zirconium tungsten oxide (ZrWO4) (Pc, No. 7) / GGA-PBEsol (remark: doubtful: the cell and its end members may not have kept one structure) / enthalpy of mixing ΔH_mix from the P21/c end members ZrO2 and WO2 53.69 meV per atom
magnesium carbodiimide (P63/mmc, No. 194) / PET-MAD-S 1.6 (machine-learned potential) / volume 10.9 Å3/atom
calcium silver gold phosphide (Ca4Ag3AuP4) (Imm2, No. 44) / HSE / volume 21.0 Å3/atom
YScHf (I4mm) / GGA-PBEsol / Debye temperature (elastic) 234.2 K
Ag2Ga2S3Te (C2, No. 5) / HSE / volume 23.8 Å3/atom
Ba-Na-Y compound BaNa2Y (P4/mmm, No. 123) / GGA-PBEsol / volume 38.1 Å3/atom
barium iridium zinc nitride (Ba2IrZnN) (P4/mmm, No. 123) / SevenNet-l3i5 (machine-learned potential) (remark: without LO-TO splitting) / highest Γ-point phonon frequency 587 cm-1
Cu2Te2S (C2/m, No. 12), -3% biaxial strain parallel to (001) / vdW-DF-cx / volume 22.1 Å3/atom
ordered Al0.5Ga0.5O (Imm2, No. 44) / r²SCAN / D_calc 4.091 g/cm³ / mean nearest-neighbour distance 1.915 Å / average bond length from Ga to its 4 closest atoms 2.046 Å / average bond length from Al to its 4 closest atoms 1.889 Å
Nb-Mo-Ru-Pt compound NbMoRuPt (Pmmm, No. 47) / HSE / computed band gap 0.00 eV
AgIn5S4Se4 (P-42m, No. 111) / EV93 / hole effective mass (harmonic mean over directions) 1.086 m0
Pb2GeSn (Pmm2), at 3 GPa / r2SCAN+rVV10+SOC / volume 32.4 Å3/atom
potassium rubidium thallium oxide (KRbTl2O2) (Cm, No. 8), -1.6% biaxial strain parallel to (010) / EV93 / orientationally averaged electronic relative permittivity εr,∞ 4.735 / n_avg (long-wavelength limit, mean over directions) 2.176
barium beryllium silicide (BaBeSi) (Pnma, No. 62) / DFT-LDA / formation energy from the elements -0.22 eV/atom
rubidium potassium lutetium bromide (RbK2LuBr6) (R3, No. 146) / GGA-PBEsol / total (electronic + ionic) dielectric constant 5.8
H4GeNCl3 (R3), at 0.5 GPa / PBEsol+D3(BJ) / volume 16.2 Å3/atom
Ag5SnSb (P4/mmm) / HSE / volume 21.1 Å3/atom
Mg3AuAl3Si2 (P-62m) / GGA-PBEsol / formation energy from the elements -0.26 eV/atom
elemental selenium (C2/m, No. 12) / DFT-LDA / DOS near EF (about ±0.2 eV) 0.595 states/eV per atom / mean Fermi velocity ⟨vF⟩ 6.101 10⁵ m/s
hafnium zirconium nitride (Hf4ZrN4) (I4/m, No. 87) / WC / DOS near EF (about ±0.2 eV) 0.429 states/eV per atom
KSbS2 (C2/c) / PET-MAD-S 1.6 (machine-learned potential) / volume 29.8 Å3/atom
rock-salt GaN (Fm-3m), -2% biaxial strain in the (111) plane / GGA-PBEsol (remark: without LO-TO splitting) / highest Γ-point phonon frequency 286 cm-1; vs observed: unstrained GaN (F-43m): highest zone-centre phonon 552 cm⁻¹
AlB2-type zirconium boride / BEEF-vdW / volume 10.3 Å3/atom; vs observed: volume 10.18 Å³/atom (diffraction)
Mn-Rh compound MnRh4 (I4/m, No. 87) / r²SCAN (remark: not the ground state) / lowest optical phonon frequency at Γ (imaginary shown as negative) 160.9 cm-1